First-principles data

Crystal; Symmetry; System; lab value; Functional; Remark; Result
AlKSiO4; I-4, no. 82; -1.5% biaxial strain in the (001) plane; -; HSE06 hybrid DFT; -; theoretical energy band gap 6.5 eV
La2OSeF2; R-3m, no. 166; -; -; r2SCAN meta-GGA; -; electron effective mass m* 1.43 m0
ZrMnPd6; P4/mmm; -; -; r2SCAN meta-GGA; -; "elastic constant C13 145.8 GPa; elastic constant C33 226.4 GPa; elastic constant C44 96.97 GPa; maximum site-projected spin moment 4.335 μ_B; ν (Hill average) 0.329; polycrystalline longitudinal sound velocity 4.968 km s⁻¹"
antiperovskite InTi3N; -; -1% biaxial strain in the (001) plane; -; DFT (PBEsol); -; "elastic strain energy 0.255 meV/atom; mean in-plane stress (negative in compression) -1.045 GPa"
Cu; Fm-3m; +3% uniaxial strain along [001]; unstrained Cu (Fm-3m): band gap = 0 eV (a metal, no gap); HSE06 hybrid DFT; -; theoretical energy band gap 0.0 eV
HP1-silicon disulfide; -; +3.6% shear strain between [010] and [100]; -; r2SCAN+D3(BJ); -; electron effective mass m* 0.56 m0
CuAuS; Cmcm, no. 63; -; -; DFT (PBEsol); -; "calculated density 9.059 g/cm^3; average nearest-neighbor distance 2.293 Å; unit cell dimension a 3.880 Å; lattice parameter b 6.980 Å; unit-cell edge length c 7.921 Å; average Au-site bond length (2 nearest neighbors) 2.337 Å"
MnNb2; I4/mmm, no. 139; -; -; DFT (PBEsol); -; V/N 15 A^3/atom
Pt2NiCo; Pmm2, no. 25; -; -; BEEF-vdW; -; magnetization M 0.8 μB per atom
Hf3Mn3Ru4Ir2; P4/mmm; -; -; HSE06 hybrid DFT; -; V/N 16 A^3/atom
CoAu5; P4/mmm; +1.5% biaxial strain in the (001) plane; -; DFT-LDA; doubtful; "magnetocrystalline anisotropy energy (positive for an easy axis) 0.071 meV/atom; magneto-crystalline anisotropy energy (MAE) per volume (positive values favour an easy axis) 0.716 MJ/m³"
Al5AgW2Nb; C2, no. 5; +1% biaxial strain in the (100) plane, other dimensions held; -; r2SCAN meta-GGA; -; theoretical energy band gap 0.0 eV
MnNb15; Cmmm, no. 65; -; -; MACE-MPA-0 (machine-learned potential); -; lowest optical phonon frequency at Γ (imaginary shown as negative) 79.98 1/cm
PbSnLa4O10; P2/m, no. 10; +3% uniaxial strain along [010]; -; HSE06 hybrid DFT; -; "unit cell dimension a 6.527 Å; lattice parameter b 3.518 Å; unit-cell edge length c 9.683 Å; calculated density 7.780 g/cm^3; average nearest-neighbor distance 2.244 Å; shortest Sn–neighbor distance in the first coordination shell 2.038 Å"
GaFeV2; Ama2, no. 40; -; -; DFT (PBEsol); -; E_form -0.3 eV per atom
SrZn3Ga; I4mm; +1.5% biaxial strain in the (110) plane, other dimensions held; -; WC; -; "electronic density of states near the Fermi level (within about 0.2 eV) 0.439 states/eV per atom; elastic strain energy 4.489 meV/atom; mean in-plane stress (negative in compression) 2.348 GPa"
FeScSrBaO6; F-43m, no. 216; -; -; DFT (PBEsol); not the ground state; E_form -2.6 eV per atom
HgCdOTe; P-4, no. 81; +0.75% biaxial strain in the (001) plane; -; DFT (PBEsol); -; theoretical energy band gap 0.0 eV
TiW5N6; P3m1, no. 156; -; -; r2SCAN meta-GGA; -; V/N 12 A^3/atom
HfCo5; F-43m; -; -; DFT (PBEsol); -; "elastic constant C44 95.43 GPa; maximum site-projected spin moment 1.644 μ_B; ν (Hill average) 0.321; polycrystalline longitudinal sound velocity 5.494 km s⁻¹; aggregate shear-wave velocity V_S 2.822 km s⁻¹; θ_D from the mean sound velocity 411.1 K"
AlGaIn4N3As3; Cm, no. 8; -; -; r2SCAN meta-GGA; -; V/N 20 A^3/atom
SrAu4Sb4; I4/m; -; -; PET-OMAD-S (machine-learned potential); -; E_form -0.3 eV per atom
In3AgAu2Y2Ca; Imm2, no. 44; -; -; DFT-LDA; -; electronic density of states near the Fermi level (within about 0.4 eV) 0.455 states/eV per atom
LiLaPd; P-62m; -; -; WC; -; electronic density of states near the Fermi level (within about 0.2 eV) 0.583 states/eV per atom
Co4Ge; C2/c; spins ferromagnetic; -; DFT (PBEsol); -; V/N 11 A^3/atom
FeTa6P2; P-62m, no. 189; +1.12% shear strain between [1-100] and [11-20]; -; PBEsol+DMFT; -; "largest long-lived d-shell local moment in the paramagnetic state 0.172 μ_B; maximum instantaneous local moment of a d shell 1.732 μ_B; quasi-particle mass in units of the bare band mass 1.060"
SrSiCl6; Fm-3m; -; -; GLLB-SC; doubtful; directionally averaged hole effective mass (harmonic mean) 2.724 m0
trimanganese silicide; Pm-3n, no. 223; at 6 GPa; Mn3Si (Fm-3m) at ambient pressure: volume = 11.71 Å³/atom (diffraction); HSE06 hybrid DFT; doubtful: the cell isn't fully relaxed; V/N 11 A^3/atom
HgAg2SiSe2Te2; Pm, no. 6; -; -; DFT (PBEsol); -; E_form -0.1 eV per atom
barium aluminum niobate; Fm-3m, no. 225; -; -; DFT (PBEsol); doubtful; electron effective mass m* 0.96 m0
MnMg2As2O8; P-1, no. 2; -; -; PET-OMat-S (machine-learned potential); -; "Hill shear modulus 31.57 GPa; VRH-averaged elastic modulus E 82.17 GPa; ν (Hill average) 0.301; polycrystalline longitudinal sound velocity 5.452 km s⁻¹; aggregate shear-wave velocity V_S 2.906 km s⁻¹; θ_D from the mean sound velocity 410.8 K"
CrMg2N3; C2/c, no. 15; -; -; DFT (PBEsol); -; V/N 11 A^3/atom